DFT results

[DFT-LDA] hexagonal SnSSe (space group P63mc, no. 186): volume = 23.0 Å³ per atom
[DFT (PBEsol)] tetragonal VGeO4 (space group I41md, no. 109): volume = 9.6 Å³ per atom
[PBE+D3(BJ)] trigonal BiSbTe2 (space group P3m1, no. 156), under biaxial strain of -1.2% in the (0001) plane: volume = 32.1 Å³ per atom
[PET-OMat-S (machine-learned potential)] rhombohedral Ga3Al2Sb3Bi2 (space group R3m, no. 160): volume = 31.5 Å³ per atom
[DFT (PBE)] rhombohedral Ca4HfO6 (space group R-3c, no. 167): volume = 14.0 Å³ per atom
[r2SCAN meta-GGA] Ta4NbN5 (space group P-6m2): volume = 10.8 Å³ per atom
[GFN1-xTB (tight binding)] trigonal WMoS3Se (space group P3m1, no. 156): volume = 17.8 Å³ per atom
[PET-OMAD-S (machine-learned potential)] BaCaMg4As4 (space group P2/m): volume = 24.8 Å³ per atom
[MACE-MPA-0 (machine-learned potential)] orthorhombic PbHg2SeTe2 (space group Imm2, no. 44): volume = 38.8 Å³ per atom
[GFN1-xTB (tight binding)] orthorhombic HfTi4N5 (space group Immm, no. 71): volume = 9.3 Å³ per atom
[SCAN] ScV2N2Cl (space group P-6m2): volume = 12.3 Å³ per atom
[SevenNet-l3i5+D3(BJ) (machine-learned potential)] tetragonal Li2MgSb2O7 (space group I4/mmm, no. 139): volume = 11.5 Å³ per atom
[PET-OMAD-S (machine-learned potential)] orthorhombic magnesium silicon nitride (space group Pna21, no. 33): volume = 10.7 Å³ per atom
[DFT (PBEsol)] hexagonal TaNbP2 (space group P-6m2, no. 187), under biaxial strain of +2.25% in the (0001) plane: volume = 16.0 Å³ per atom
[PBE+D3(BJ)] rhombohedral AsSb3Se2Te4 (space group R3m, no. 160): volume = 28.5 Å³ per atom
[revPBE] tetragonal NiMo (space group P4/mmm, no. 123): volume = 13.4 Å³ per atom
[DFT (PBE)] orthorhombic titanium orthosilicate (space group Imm2, no. 44), at a pressure of 7.5 GPa: volume = 16.6 Å³ per atom
[optB86b-vdW] cubic Sn3SiC4 (space group P-43m, no. 215): volume = 14.7 Å³ per atom
[PET-OMat-S (machine-learned potential)] orthorhombic MgCdZn2O4 (space group Amm2, no. 38): volume = 14.0 Å³ per atom
[PBE+D3(BJ)] trigonal WMoS2Se2 (space group P3m1, no. 156), uniaxial strain ε = +2% along [11-20]: volume = 18.7 Å³ per atom
[MACE-MPA-0 (machine-learned potential)] tetragonal BaFe2PbO6 (space group P4/mmm, no. 123): volume = 12.8 Å³ per atom
[PET-OMat-S+D3(BJ) (machine-learned potential)] monoclinic MgSn2O3 (space group P21/m, no. 11), uniaxial strain ε = +1.2% along [010]: volume = 17.0 Å³ per atom
[rigid-ion Morse (force field)] cubic barium zirconium oxide, uniaxial strain ε = -1% along [111]: volume = 14.7 Å³ per atom [measured: unstrained BaZrO3 (Pm-3m): volume 14.73 Å³/atom (diffraction)]
[DFT-LDA] rhombohedral DyY (space group R-3m, no. 166): volume = 28.5 Å³ per atom